## Sr5MgO6 [#12], under biaxial strain of +1% in the (100) plane
PET-MAD-S 1.6+D3(BJ) (machine-learned potential) results
atomic volume: 15.9 A^3/atom

## Cu7Co [#225]
HSE06 results
remark: not the ground state
atomic volume: 12.1 A^3/atom

## L12 TiPd3 [Pm-3m], -1.5% uniaxial strain along [111]
MEAM (force field) results
atomic volume: 14.8 A^3/atom
experiment: unstrained TiPd3 (Pm-3m): volume = 13.94 Å³/atom (diffraction)

## CdGaSbTe [#8]
HSE06 results
atomic volume: 31.9 A^3/atom

## Ge2N2O [#44], under biaxial strain of +0.8% in the (001) plane
PBEsol results
atomic volume: 14.0 A^3/atom
experiment: unstrained Ge2N2O (Cmc21): volume = 13.68 Å³/atom (diffraction)

## Hg2SbI2 [#2]
rVV10 results
atomic volume: 36.4 A^3/atom

## La6Al2CO [#225]
mBEEF results
atomic volume: 26.6 A^3/atom

## KBiS2 [#164]
LDA results
atomic volume: 25.8 A^3/atom
experiment: KBiS2 (R-3m): volume = 27.18 Å³/atom (293 K, diffraction)

## BaCaCuGe [#160]
PBEsol results
atomic volume: 31.3 A^3/atom

## InGa3Te2S2 [#156]
rVV10 results
atomic volume: 28.1 A^3/atom

## CsTlCu2Br3Cl [#1]
r2SCAN+SOC results
atomic volume: 34.0 A^3/atom

## AgCu2Al [#123]
r2SCAN results
atomic volume: 13.6 A^3/atom

## PtGe [P4/nmm]
HSE06 results
atomic volume: 15.8 A^3/atom
experiment: PtGe (Pnma): volume = 16.08 Å³/atom (diffraction)

## YZnPO [R-3m]
r2SCAN+rVV10 results
atomic volume: 16.3 A^3/atom

## ordered In0.5Al0.5P [#115]
r2SCAN results
atomic volume: 23.0 A^3/atom

## TaW2C2 [#71]
r2SCAN results
atomic volume: 12.0 A^3/atom

## KCsLiVTe4 [#82]
LDA results
atomic volume: 35.1 A^3/atom

## Sr2ZrTiO6 [C2/m], +1.6% biaxial strain in the (001) plane
rigid-ion Morse (force field) results
atomic volume: 13.4 A^3/atom

## CsAgAsCl6 [#5]
PBEsol results
atomic volume: 32.6 A^3/atom

## Cs2MoOI5 [I4mm]
r2SCAN results
remark: not the ground state
atomic volume: 43.1 A^3/atom

## CsSnSb [#160]
r2SCAN results
atomic volume: 42.1 A^3/atom

## B19 VPt
HSE06 results
atomic volume: 13.8 A^3/atom
experiment: VPt (P4/mmm): volume = 14.08 Å³/atom (diffraction)

## Zn2PSe4 [#121]
PBEsol results
atomic volume: 22.8 A^3/atom

## Zr2InN [#166]
rev-vdW-DF2 results
atomic volume: 17.6 A^3/atom

## Hf2ZrTiO8 [#35], under biaxial strain of +1.2% in the (001) plane
r2SCAN results
atomic volume: 12.3 A^3/atom

## MnPtO3 [#148]
HSE06 results
atomic volume: 11.4 A^3/atom

## NbMo2Ru [#40]
PET-OMAD-S (machine-learned potential) results
atomic volume: 15.5 A^3/atom

## ZrTa3Si4Te4 [#107]
r2SCAN+D3(BJ) results
atomic volume: 21.2 A^3/atom

## In3GaSe2S2 [#8], pressure: 1.5 GPa
PET-OMAD-S+D3(BJ) (machine-learned potential) results
remark: doubtful: it relaxed to a cell whose proportions differ from the given one's by over 8%
atomic volume: 21.2 A^3/atom

## V2Ga3 [#12]
HSE12 results
atomic volume: 14.2 A^3/atom

## In2GaAsSb2 [P3m1]
PBEsol results
atomic volume: 30.4 A^3/atom

## ScZr3O [#221]
HSE06 results
atomic volume: 18.8 A^3/atom